[DFT (LDA)] BiMn2P2 [P6_3/mmc]: calculated band gap = 0.00 eV
[DFT (r2SCAN)] Pb4SSe2Te [Pmm2]: calculated band gap = 0.40 eV
[DFT (LDA)] ordered Si1.5Ge0.5C [Cm], biaxially strained by +1.5% in the (001) plane, cell otherwise fixed: calculated band gap = 0.00 eV
[RPBE] Cl3CsPb [R3m], +0.5% (0001) biaxial strain: calculated band gap = 1.91 eV
[DFT-PBEsol] Ca2LiGe [F-43m]: calculated band gap = 0.00 eV
[hybrid DFT (HSE06)] Be3Zn3SSe5 [P3m1]: calculated band gap = 3.27 eV
[vdW-DF-cx] PtTe [R-3m], +1% (0001) biaxial strain: calculated band gap = 0.00 eV [measured: unstrained PtTe (R-3m): band gap 0 eV (a metal, no gap)]
[PBE0@PBE] ordered CdSe0.25Te0.75 [P3m1], -1% (0001) biaxial strain: calculated band gap = 1.66 eV
[DFT (LDA)] Ni2TiZn [Pmmm]: calculated band gap = 0.00 eV
[DFT (r2SCAN)] monoclinic Fe3Se4, FM spin arrangement: calculated band gap = 0.00 eV [measured: Fe3Se4 (C2/m): band gap 0 eV (metallic, no gap)]
[PBEsol+U] CrNaO2 [C2/m]: calculated band gap = 2.73 eV
[HSEsol] S4SnTi [P-3m1]: calculated band gap = 0.97 eV
[TPSS] ordered Hf0.25Ti0.75 [Pmmm]: calculated band gap = 0.00 eV
[DFT-PBEsol] HfS2Se2Zr [P-3m1], +2% uniaxial strain parallel to [1-100] (remark: doubtful: the gap is so narrow that the bands may be crossed or inverted): calculated band gap = 0.06 eV
[hybrid DFT (HSE06)] Ga2N4ScY [Cm], at 6 gigapascals: calculated band gap = 2.53 eV
[DFT-PBEsol] CaF4Mg [Cmmm], +3.6% uniaxial strain parallel to [100]: calculated band gap = 6.65 eV
[HSEsol] rock salt PbSe [Fm-3m]: calculated band gap = 0.61 eV [measured: band gap 0.27 eV (cubic, 300 K)]
[DFT-PBEsol] NiFe [P-6m2], +3% shear strain between [1-100] and [0001]: calculated band gap = 0.00 eV
[HSE06@PBE] BF2NaO3Zn2 [R-3c], at 5 gigapascals: calculated band gap = 5.00 eV
[GLLB-SC] wurtzite MgTe [P63mc], +1.6% uniaxial strain along [0001]: calculated band gap = 4.32 eV [measured: unstrained MgTe (β, wurtzite, P63mc): band gap 3.49 eV (direct)]
[DFT (LDA)] omeiite (As2Os), +0.5% (010) biaxial strain: calculated band gap = 0.53 eV [measured: unstrained As2Os (Pnnm): optical gap 0.9 eV (300 K, direct)]
[WC] CNa6Te [P-6m2]: calculated band gap = 0.00 eV
[RPBE] rock salt NTi [Fm-3m], biaxially strained by +2% in the (001) plane, cell otherwise fixed: calculated band gap = 0.00 eV [measured: unstrained NTi (rock-salt (B1), Fm-3m): band gap 0 eV (a metal, no gap)]
[DFT-PBEsol] AlGaO3 [R32]: calculated band gap = 4.01 eV [measured: AlGaO3 (alloy, R-3c): band gap 6.45 eV (film, XPS energy-loss onset)]
[DFT (LDA)] Sb2SeTe2, sheet: calculated band gap = 0.78 eV
[PBE+D3(BJ)] Mo3Se8Ti [Pmm2]: calculated band gap = 0.00 eV
[DFT-PBEsol] gamma-N4Si3, biaxially strained by +1% in the (001) plane, cell otherwise fixed: calculated band gap = 3.15 eV [measured: unstrained N4Si3 (γ, spinel, Fd-3m): band gap 5.05 eV (direct)]
[DFT (r2SCAN)] HfZrC2 [R-3m], -3.6% biaxial strain in the (0001) plane: calculated band gap = 0.00 eV
[rev-vdW-DF2] Se4SnW [P-6m2], +2.4% (0001) biaxial strain: calculated band gap = 0.00 eV
[PBE0] HgS2Se2SiZn [P-4], +1.5% (110) biaxial strain: calculated band gap = 2.65 eV
[LAK] 1T-Se2Zr [P-3m1]: calculated band gap = 0.72 eV [measured: band gap 1.1 eV (1T)]
[hybrid DFT (HSE06)] BaO6PbSn2 [Amm2]: calculated band gap = 2.73 eV